First-principles data

Calculations on SeZn with PBE yield a volume of 23.6 Å³ per atom. As measured, it has a volume of 22.76 Å³/atom (diffraction).